Simulation summary

CsCoF3 (space group P63/mmc), (11-20) surface, 12.5 Å film; r2SCAN (remark: doubtful: the cell isn't fully relaxed); net magnetic moment μ 0.60 Bohr magnetons per atom
CoCuAl5 (space group R3m), (11-20) surface, 7.0 Å film; vdW-DF-C09; net magnetic moment μ 0.15 Bohr magnetons per atom
RhMnSe4 (space group P2/m), sheet, 2 layers; LDA; net magnetic moment μ 0.47 Bohr magnetons per atom
(110)-oriented intermetallic MnPtCuAl surface (space group F-43m), 4.2 Å thick layer; PBEsol+SOC; net magnetic moment μ 1.07 Bohr magnetons per atom
calcium iridate (CaIrO3), (001)-oriented film, roughly 10 Å in thickness, outermost O sites occupied by Se; PBEsol; net magnetic moment μ 0.03 Bohr magnetons per atom
V2Pt3Se5Te5 (space group Cm); HSE06+D3(BJ); net magnetic moment μ 0.14 Bohr magnetons per atom
Mg2V3O8 (magnesium vanadium oxide) (space group C2/m); PBEsol; net magnetic moment μ 0.08 Bohr magnetons per atom
V2TaMoS8 (vanadium tantalum molybdenum sulfide) (space group Imm2); LDA; net magnetic moment μ 0.12 Bohr magnetons per atom
intermetallic Fe4Zn3, (001)-oriented film, approx. thickness: 10 Å, orientation: {100} (parent cubic basis), substitution: Hg for outermost Zn; SCAN+rVV10; net magnetic moment μ 1.50 Bohr magnetons per atom
(010)-oriented Ba2RuO2Se2 surface (space group C2/m), 10.0 Å thick layer; PBEsol; net magnetic moment μ 0.27 Bohr magnetons per atom
(100)-oriented perovskite NaCoF3 surface, 5.6 Å thick layer; HSEsol (remark: not the ground state); net magnetic moment μ 0.60 Bohr magnetons per atom
intermetallic Co3Ag2Al (space group C2/m); PBEsol; net magnetic moment μ 0.75 Bohr magnetons per atom
(100)-oriented intermetallic MnGa3 surface (space group P42/mnm), 9.2 Å thick layer; r2SCAN; net magnetic moment μ 0.66 Bohr magnetons per atom
V2NbWTe8 (space group Pmm2); rVV10; net magnetic moment μ 0.15 Bohr magnetons per atom
NaMoF6 (space group Fm-3m), (001) surface, 8.4 Å film; HSE03; net magnetic moment μ 0.12 Bohr magnetons per atom
intermetallic FeGa2Al6, (10-10)-oriented film, approximately 12 Å thick, indexed in the ordered unit cell, with Tl on the outermost Al sites; r2SCAN; net magnetic moment μ 0.10 Bohr magnetons per atom
Ag4MnCoAl2S8 (space group C2); HSE06; net magnetic moment μ 0.38 Bohr magnetons per atom
(110)-oriented intermetallic CoNi5Cu4 surface (space group P4/mmm), 7.0 Å thick layer; WC; net magnetic moment μ 0.43 Bohr magnetons per atom
(110)-oriented intermetallic MnNi2Al3 surface (space group P4/mmm), 7.9 Å thick layer; optPBE-vdW; net magnetic moment μ 0.44 Bohr magnetons per atom
Y2CoNi3Si4 (space group P-4m2); r2SCAN; net magnetic moment μ 0.10 Bohr magnetons per atom
NaCl-type cerium antimonide; HISS; net magnetic moment μ 0.50 Bohr magnetons per atom; vs lab value: saturation moment per atom 1 μB (field-aligned paramagnetic phase above the 1/3 plateau, single crystal, SQUID magnetometry)
intermetallic VFe2Pt3, (110)-oriented film, ~8 Å slab cut parallel to the {110} planes of the tetragonal parent structure; r2SCAN (remark: doubtful); net magnetic moment μ 1.22 Bohr magnetons per atom
intermetallic HfFeNi4 (space group R3m); rVV10; net magnetic moment μ 0.60 Bohr magnetons per atom
(11-20)-oriented intermetallic CoPdNi2 surface (space group R3m), 5.1 Å thick layer; r2SCAN; net magnetic moment μ 0.97 Bohr magnetons per atom